Simulation summary

Compound	Symmetry	Theory	Incompressibility [GPa]	lab value
WTiRu2O8	Cmm2	GGA-PBE	240	-
FePtNi	P3m1	SevenNet-0 (machine-learned potential)	206	-
Ga2Se2S	P1	PET-MAD-S 1.6+D3(BJ) (machine-learned potential)	40	-
ordered Mg2Si0.25Ge0.75	Pm-3m	PET-OMat-S (machine-learned potential)	56	-
Ti4PdPtNi2Si4	Pm	MACE-MPA-0 (machine-learned potential)	167	-
YFeNiSi2	I-4m2	PET-OMat-S (machine-learned potential)	141	-
zinc-blende CdS	-	LDA	64	CdS (P63mc): bulk modulus 62 GPa
AlIn3B2P2As4	C2	MACE-MPA-0+D3(BJ) (machine-learned potential)	73	-
B2 CoAl	Pm-3m	r²SCAN	199	bulk modulus 162 GPa (CsCl type)
Ga3Al2InSb6	Cm	MACE-MPA-0 (machine-learned potential)	34	-
rorisite (CaFCl)	-	GGA-PBE	46	-
Pt5Au3	I4/mmm	EAM (force field)	143	-
ordered InTe0.5Se0.5	P4/mmm	GGA-PBE	44	-
Hf2N2S	P63/mmc	GGA-PBE	171	-
HfZrMo2C4	C2/m	PET-MAD-S 1.6 (machine-learned potential)	257	-
ordered Sb2Se2.5S0.5	Pmn21	SevenNet-0+D3(BJ) (machine-learned potential)	29	-
Sb4Se2STe3	C2/m	SevenNet-l3i5 (machine-learned potential)	13	-
HfZr2CN2	I4mm	SevenNet-l3i5 (machine-learned potential)	251	-
Mg4Zn2CdO7	C2/m	SevenNet-l3i5 (machine-learned potential)	154	-
Co3Ni	P4/mmm	MEAM (force field)	199	-
In2Al2As3Sb	Amm2	LDA	62	-
Sr2CaMgC4O12	Pm	GGA-PBE	68	-
bcc Ba	-	GGA-PBE	9	bulk modulus 10.3 GPa (bcc, 298 K, annealed)
LiAg3O2	R-3m	GGA-PBEsol	73	-
Cd2YBiO4Br2	Pm	MACE-MPA-0 (machine-learned potential)	39	-
ordered Sn0.5Ge0.5O2	Cmmm	r²SCAN	230	-
ordered In0.2Ga0.8P	Cm	GGA-PBEsol	81	-
ordered SnTe0.25S0.75	Pm-3m	r²SCAN	56	-
HfTa2C3	P-3m1	GGA-PBE	298	-
CoNiGeSi	P21/m	SevenNet-0 (machine-learned potential)	144	-
AlGaNP	Pmn21	GGA-PBEsol	114	-
Rb3NaMg4F12	Im-3m	SevenNet-0 (machine-learned potential)	65	-